DFT results

We ran DFT (PBEsol) on a lead atom occupying a titanium lattice site (PbTi) in intermetallic TiCo in Pm-3m (1 in 16) and found that its unit-cell parameter a is 2.957 angstrom, its average of the 8 shortest interatomic distances from the doping site is 2.679 angstrom and its relative change in mean atomic volume is 1.735 %.
When the (100) surface of calcium bismuth fluoride CaBi2F8 in I4/mmm (8.4 Å film) is calculated with WC, the E_vac − E_CBM is 3.7 eV.
When the (110) surface of intermetallic Au2GaSn2 in Cmc21 (8.1 Å film) is calculated with r²SCAN+rVV10, the work function Φ is 4.3 eV.
We ran DFT (LDA) on a neutral gallium monovacancy (VGa) (site 3 of 6) in gallium aluminum nitride Ga6AlN7 in Cm (28-atom cell) and found that its M_tot per cell is 3 μB and its maximum site-projected spin moment is 0.692 μB.
When Al substituting for Si in Pd2Si in Fm-3m (1 in 8) is calculated with DFT (PBEsol), the density of states N(E) averaged over approximately EF ± 0.4 eV is 0.420 states/eV per atom.
We ran DFT (PBEsol) on the (110) surface of intermetallic Ru2Ir3Zn in P4/mmm (7.6 Å film) and found that its calculated VBM–CBM gap is 0.0 eV.
We ran DFT (r2SCAN) on the (010) surface of intermetallic Sc2MnRh3 in Cmmm (6.6 Å film) (remark: doubtful: it includes the strain energy of another functional's geometry) and found that its surface energy per unit area is 1.9 J/m².
We ran HSE12s on a sheet of MgSb2F8 and found that its E_vac − E_CBM is 1.2 eV.
We ran SOGGA on the (110) surface of orthorhombic palladium monogermanide (7.6 Å film) (remark: doubtful) and found that its density of states N(E) averaged over approximately EF ± 0.2 eV is 0.438 states/eV per atom.
When a cerium atom occupying a lanthanum lattice site (CeLa) in intermetallic LaPd7 in Fm-3m (1 in 4) is calculated with hybrid DFT (HSE06), the energy of substitution is -1.0 eV.
When the (100) surface of intermetallic AuSn in Pnma (17.3 Å film) is calculated with HISS, the work function Φ is 4.4 eV.
When the (100) surface of palladium zirconium antimonide PdZrSb2 in P4/nmm (4.2 Å film) is calculated with DFT (r2SCAN), the work function Φ is 4.2 eV.
When PbHfO3 in P21/m is calculated with DFT (r2SCAN), the unit-cell parameter a is 5.372 angstrom, the b-axis lattice constant is 3.441 angstrom, the cell length c is 8.310 angstrom and the conventional-cell β is 102.0 °.
We ran MACE-MPA-0 (machine-learned potential) on a neutral lanthanum monovacancy (VLa) in intermetallic CaLa2CoBi in P4/mmm (30-atom cell, from the pure elements) and found that its formation energy is 1.4 eV.
When the (11-20) surface of platinum nickel silicide Pt2NiSi4 in R-3m (9.4 Å film) is calculated with HSE12s, the calculated VBM–CBM gap is 0.0 eV.
We ran DFT (LDA) on intermetallic ZrTiCu in P4/nmm and found that its density of states N(E) averaged over approximately EF ± 0.2 eV is 0.708 states/eV per atom.
We ran DFT (PBEsol) on the (110) surface of intermetallic V2Mo in I4/mmm (6.4 Å film) and found that its work function Φ is 4.9 eV.
When intermetallic LiBaBi in P63/mmc is calculated with hybrid DFT (HSE06), the calculated largest spacing between adjacent energy levels near the Fermi level is 0.967 eV and the calculated ε(lowest unoccupied) − ε(highest occupied) is 0.967 eV.
We ran DFT (PBEsol) on ordered Cd0.8Zn0.2Te in Cm and found that its S-wave velocity of the polycrystalline material is 1.635 km/s and its Debye temperature from elastic constants is 170.7 K.
When the (110) surface of rhodium zinc germanide Rh2ZnGe in Fm-3m (8.4 Å film) is calculated with HSE12s, the density of states N(E) averaged over approximately EF ± 0.2 eV is 0.348 states/eV per atom.
When a neutral titanium monovacancy (VTi) in intermetallic Sc4TiAl3 in P4/mmm (32-atom cell, from the pure elements) is calculated with PET-OMat-S (machine-learned potential), the formation energy is 0.2 eV.
We ran DFT (PBEsol) on the (0001) surface of intermetallic CoCu6 in R-3m (14.4 Å film) and found that its magnetization M is 0.2 Bohr magnetons per atom.
We ran TM on a (11-20)-oriented slab of Al1 Ga4 N2 P3 (about 7 Å thick (on the ordered crystal's own axes)) and found that its E_vac − E_CBM is 4.2 eV.
We ran DFT (r2SCAN) on the (100) surface of intermetallic BaMg2PtAu in I4mm (8.7 Å film) and found that its average nearest-neighbor distance ⟨dNN⟩ is 2.782 angstrom, its z_max − z_min of the slab's atomic positions is 6.603 angstrom and its shortest interatomic distance d_min is 2.590 angstrom.
We ran MACE-MPA-0 (machine-learned potential) on the zirconium nitride Zr4N5 in I4/m (remark: without LO-TO splitting) and found that its highest-frequency Γ mode without LO–TO splitting is 525 cm^-1.
We ran DFT (r2SCAN) on Fe substituting for Ni in VRuNiGa in I-4m2 (1 in 8) and found that its density of states N(E) averaged over approximately EF ± 0.4 eV is 0.646 states/eV per atom, its spin polarization P close to the Fermi level is -3.08 %, its M_tot per cell is 1.551 μB and its maximum site-projected spin moment is 2.338 μB.
We ran DFT (PBEsol) on the (100) surface of intermetallic Au4Cu in I4/m (12.8 Å film) and found that its density of states N(E) averaged over approximately EF ± 0.2 eV is 0.277 states/eV per atom.
When BaPd4BiP2 in P4/mmm is calculated with HISS, the density of states N(E) averaged over approximately EF ± 0.4 eV is 0.436 states/eV per atom.
As measured, Hf3N4 (I-43d) has a band gap of 2.05 eV (soft X-ray absorption and emission spectroscopy). We ran DFT (PBEsol) on cubic hafnium(IV) nitride and found that its calculated largest spacing between adjacent energy levels near the Fermi level is 1.019 eV and its calculated ε(lowest unoccupied) − ε(highest occupied) is 1.019 eV.
We ran mBEEF on Ag3 Al2 Ba3 Cd1 Ge6 in F222 and found that its density of states N(E) averaged over approximately EF ± 0.4 eV is 0.257 states/eV per atom.
We ran HISS on a (001)-oriented slab of intermetallic WCr (about 12 Å thick) and found that its work function Φ is 4.3 eV.
We ran HSE03 on the (010) surface of Co2Ag3Al3 in Cm (4.3 Å film) and found that its density of states N(E) averaged over approximately EF ± 0.2 eV is 0.272 states/eV per atom, its spin polarization P close to the Fermi level is 10.83 % and its maximum site-projected spin moment is 2.173 μB.